Computed values

formula & symmetry & case & method & remark & result & experimental value \\
\hline
tetragonal IrCu₂Al₃ & P4/mmm & - & PET-OMAD-S (machine-learned potential) & - & lowest optical phonon at the zone centre (negative if imaginary) 104.1 cm⁻¹ & - \\
α-Sn & Fd3̄m & - & revPBE+SOC & - & density of states within about 0.2 eV of the Fermi level 0.062 states/eV per atom & - \\
tetragonal Sr₂ZnN₂ & I4/mmm & at p = 20 GPa & PBE+D4 & - & volume 15.7 Å³/atom & Sr2ZnN2 (I4/mmm) at ambient pressure: volume 19.24 Å³/atom (diffraction) \\
tetragonal ZrO₂ & - & at p = 7.5 GPa & LDA & - & volume 10.5 Å³/atom & ZrO2 (P42/nmc) at ambient pressure: volume 11.16 Å³/atom (diffraction) \\
tetragonal TiH₂ & - & at p = 12 GPa & GGA-PBEsol & - & density of states within about 0.2 eV of the Fermi level 0.290 states/eV per atom; mean Fermi velocity 2.924 10⁵ m/s; shear modulus (Hill average) 38.55 GPa; Young's modulus (Hill average) 108.5 GPa; elastic constant C11 315.7 GPa; elastic constant C12 139.6 GPa & - \\
pyrite FeS₂ & Pa3̄ & - & GGA-PBEsol & - & bulk modulus 183 GPa & bulk modulus 139.5 GPa (pyrite, 298 K) \\
cadmoselite (CdSe) & - & biaxially strained by -3% in the (0001) plane & Stillinger-Weber (force field) & - & volume 26.5 Å³/atom & unstrained CdSe (P63mc): volume 28.05 Å³/atom (diffraction) \\
cubic AgPd₃ & Pm3̄m & - & r²SCAN & - & density of states within about 0.4 eV of the Fermi level 0.841 states/eV per atom & - \\
Y3Ag2Ir & P-3m1 & - & revTPSS & - & density of states within about 0.4 eV of the Fermi level 0.645 states/eV per atom & - \\
orthorhombic RuC₂ & Pmmn & - & GGA-PBEsol & - & Poisson's ratio (Hill average) 0.294; longitudinal speed of sound in a polycrystal 6.302 km/s; transverse speed of sound in a polycrystal 3.406 km/s; elastic Debye temperature 539.2 K & - \\
rhombohedral YOF & R-3m & - & PET-OMat-S (machine-learned potential) & - & volume 13.4 Å³/atom & volume 13.10 Å³/atom (diffraction) \\
KI & Fm-3m & - & r2SCAN+rVV10 & - & volume 43.2 Å³/atom & volume 44.09 Å³/atom (diffraction) \\
zinc-blende ZnS & - & +6.75% shear, axes [001] and [110] & r²SCAN & - & calculated band gap 2.49 eV & unstrained ZnS (β, F-43m): band gap 3.54 eV (300 K) \\
GaP & - & - & PBE+D3 & doubtful & volume 20.5 Å³/atom & volume 20.24 Å³/atom (diffraction) \\
cubic BN & F4̄3m & at p = 2 GPa & GGA-PBEsol & - & hole mass (harmonic mean over directions) 0.517 m_e; shear modulus (Hill average) 391.8 GPa; Young's modulus (Hill average) 882.2 GPa; elastic constant C11 801.5 GPa; elastic constant C12 188.6 GPa & BN (F-43m) at ambient pressure: C11 820 GPa, C12 190 GPa; BN (cubic, F-43m) at ambient pressure: Young's modulus 850 GPa (polycrystal, bulk, 100 nm indent depth, nanoindentation); BN (zincblende, F-43m) at ambient pressure: shear modulus 410 GPa (ceramic, resonance ultrasound spectroscopy with micromechanics correction) \\
alpha-LiAlO₂ & - & at p = 3 GPa & rigid-ion Morse (force field) & - & volume 7.8 Å³/atom & LiAlO2 (P41212) at ambient pressure: volume 10.52 Å³/atom (diffraction) \\